Simulation summary

ZrN (space group No. 194), +1% uniaxial strain along [0001]
functional: SevenNet-l3i5 (machine-learned potential)
atomic volume: 12 Å^3/atom
lab value: unstrained ZrN (Fm-3m): volume = 11.99 Å³/atom (diffraction)

YInN2 (space group P21/m), -1.5% biaxial strain in the (010) plane
functional: SevenNet-0+D3(BJ) (machine-learned potential)
strain energy: 5.593 meV per atom
mean in-plane stress σ_∥ (positive = tensile): -4.512 GPa

B1 ZnO, -0.5% biaxial strain in the (001) plane
functional: PET-MAD-S 1.6+D3(BJ) (machine-learned potential)
remark: without LO-TO splitting
ω_max(Γ): 286 cm⁻¹
lab value: unstrained ZnO (P63mc): highest zone-centre phonon = 551.7 cm⁻¹ (single crystal, 10 K, inelastic neutron scattering)

WNb6C2N5 (space group No. 156), +1.5% biaxial strain in the (0001) plane, other dimensions held
functional: PBEsol
density of states N(E) averaged over approximately E_F ± 0.4 eV: 0.307 states/eV per atom
mean in-plane stress σ_∥ (positive = tensile): 11.11 GPa

MnTi2CN2 (space group No. 156)
functional: MACE-MPA-0 (machine-learned potential)
atomic volume: 9 Å^3/atom

Pd
functional: PBE
mass density: 11.52 g/cm^3
mean nearest-neighbour (NN) spacing: 2.789 Å
unit-cell edge length a: 3.945 Å
mean distance d_avg of the 12 nearest atoms from the Pd site: 2.789 Å
lab value: density = 12.02 g/cm³ (at STP), a = 3.89 Å (cubic)

SnO (space group Pmn21)
functional: rev-vdW-DF2
atomic volume: 19 Å^3/atom
lab value: SnO (P4/nmm): volume = 17.48 Å³/atom (diffraction)

TaRu2 (space group Fd-3m)
functional: r2SCAN
density of states N(E) averaged over approximately E_F ± 0.2 eV: 1.179 states/eV per atom

Ag2Ga3Al3 (space group P-4m2)
functional: PBEsol
density of states N(E) averaged over approximately E_F ± 0.2 eV: 0.355 states/eV per atom

Sn2Zn2Ba (space group No. 129), +1% biaxial strain in the (001) plane
functional: PBE+D3(BJ)
remark: doubtful
density of states N(E) averaged over approximately E_F ± 0.2 eV: 0.301 states/eV per atom

CuAl (space group No. 123)
functional: PBE
remark: without LO-TO splitting
ω_max(Γ): 253 cm⁻¹

In4P2AsSb (space group No. 8)
functional: PBE
unit-cell edge length a: 14.53 Å
cell parameter along the b axis: 4.372 Å
cell length c: 7.573 Å
mass density: 5.034 g/cm^3
mean nearest-neighbour (NN) spacing: 2.630 Å
conventional-cell β: 100.0 °

Hg4S3Te (space group Cm)
functional: PET-MAD-S 1.6 (machine-learned potential)
remark: without LO-TO splitting
ω_max(Γ): 263 cm⁻¹

ordered Zr0.5Ti0.5N (space group No. 166), +1.6% biaxial strain in the (0001) plane
functional: PBE
atomic volume: 11 Å^3/atom

Al2Ga3InP6 (space group No. 115)
functional: PBE
remark: doubtful: it includes the strain energy of another functional's geometry
E_f: -0.5 eV per atom

YB6 (space group No. 221)
functional: PBE
mass density: 3.720 g/cm^3
mean nearest-neighbour (NN) spacing: 1.826 Å
unit-cell edge length a: 4.094 Å
mean distance d_avg of the 24 nearest atoms from the Y site: 3.007 Å
lab value: density = 3.72 g/cm³ (cubic), a = 4.103 Å (polycrystal)

Ca2FeO3Cl, sheet, -1% biaxial strain in its plane
functional: PBE
density of states N(E) averaged over approximately E_F ± 0.2 eV: 0.395 states/eV per atom
spin polarization near E_F: -73.29 %
maximum site-projected spin moment: 3.405 μB
mean in-plane 2D stress (positive = tensile): -2.866 N/m

ZnAl2GeO6 (space group P-6m2), at 1.5 GPa
functional: rev-vdW-DF2
atomic volume: 10 Å^3/atom

WTaCN (space group No. 160)
functional: LDA
E_f: -0.5 eV per atom

In6P5As (space group No. 21)
functional: r2SCAN
effective mass of electrons: 0.06 m_0

Zn2Sb (space group P4/nmm)
functional: PBE
mass density: 6.647 g/cm^3
mean nearest-neighbour (NN) spacing: 2.822 Å
unit-cell edge length a: 4.442 Å
mean radius of the first coordination shell around the zinc site: 2.957 Å

Sr2AlBiO6 (space group Fm-3m)
functional: LDA
remark: doubtful: the gap is so narrow that the bands may be crossed or inverted
calculated VBM–CBM gap: 0.0 eV

ordered GaAs0.75Sb0.25 (space group No. 25)
functional: GFN1-xTB (tight binding)
atomic volume: 25 Å^3/atom

Ni3CaSi7 (space group No. 167)
functional: PBE
maximum site-projected spin moment: 0.000 μB